We ran PET-OMat-S (machine-learned potential) on Cd2GeSiAs4 (P1, no. 1) and found that its incompressibility is 50 GPa. We ran LDA on CoGe2 (P4_2/mnm, no. 136) (+3% biaxial (001) strain at constant perpendicular cell length) and found that its density of states within about 0.2 eV of the Fermi energy is 0.570 states/eV per atom. When Sr2CuMnO3Se (P4/nmm, no. 129) is calculated with r2SCAN, the density of states within about 0.4 eV of the Fermi energy is 0.210 states/eV per atom, the spin polarization P close to the Fermi level is 63.43 % and the max. atomic spin moment ms is 3.681 μ_B. In experiments on it, the ordered moment is 3.76 μB (for Mn, neutron powder diffraction). When Pb2CdO3 (I4/mmm) is calculated with vdW-DF-C09, the V/N is 16.4 A^3/atom. We ran PBEsol on La6Co2Pt (P-31m, no. 162) and found that its V/N is 30.8 A^3/atom. We ran PBEsol on LiNi2Al (P4/mmm, no. 123) and found that its density of states within about 0.2 eV of the Fermi energy is 0.427 states/eV per atom, its mean Fermi speed is 4.736 10⁵ m/s, its modulus of rigidity (Hill average) is 50.63 GPa, its Young's modulus (Voigt–Reuss–Hill average) is 132.0 GPa, its elastic constant C11 is 144.3 GPa and its elastic constant C12 is 114.7 GPa. When Cu3AgCd2Si2Te8 (C2, no. 5) is calculated with r2SCANh, the computed band gap is 1.25 eV. When Ag2ZnSiS2Se2 (C2, no. 5) is calculated with PET-MAD-S 1.6 (machine-learned potential), the modulus of rigidity (Hill average) is 18.65 GPa, the Young's modulus (Voigt–Reuss–Hill average) is 50.51 GPa, the Poisson's ratio νH in the Hill approximation is 0.354, the aggregate compressional wave velocity VP is 4.085 km/s, the transverse acoustic velocity vT in polycrystalline form is 1.941 km/s and the Debye temperature from elastic constants is 231.1 K. We ran HSE06 on CsCuBr3 (I4/mmm, no. 139) (+1.6% [001] uniaxial strain) and found that its unit cell dimension a is 7.586 Å, its unit-cell edge length c is 11.63 Å, its ρ is 4.327 g/cm3, its mean nearest-neighbour (NN) spacing is 2.632 Å, its minimum first-shell coordination distance d_min of Br is 2.293 Å and its distance from Br to its farthest first-shell neighbor is 2.351 Å. When BaSrPCl (R3m, no. 160) is calculated with r2SCANh, the computed band gap is 2.14 eV. When NiPt2AgAl4 (Pmmm, no. 47) is calculated with MACE-MPA-0 (machine-learned potential) (remark: doubtful: it relaxed to a cell whose proportions differ from the given one's by over 8%), the V/N is 14.3 A^3/atom. When FeCoPtAu5 (Pmm2, no. 25) is calculated with PBEsol, the unit cell dimension a is 3.862 Å, the unit-cell parameter b is 4.033 Å, the unit-cell edge length c is 7.926 Å, the ρ is 17.42 g/cm3 and the mean nearest-neighbour (NN) spacing is 2.691 Å. When Mo6Ru7 (R-3m, no. 166) is calculated with PET-OMat-S (machine-learned potential), the V/N is 15.1 A^3/atom. When RhTeBr (R3m) is calculated with r2SCAN+rVV10, the V/N is 25.3 A^3/atom. We ran HSE06 on HfSi3C4 (Amm2, no. 38) (Imm2 chemical order, 42% hetero-pairs) and found that its median optical transition energy is 6.921 eV and its energy relative to the Amm2 ordering is -0.005 meV atom⁻¹. When Ta6WMo5 (Immm) is calculated with PBEsol, the V/N is 16.3 A^3/atom.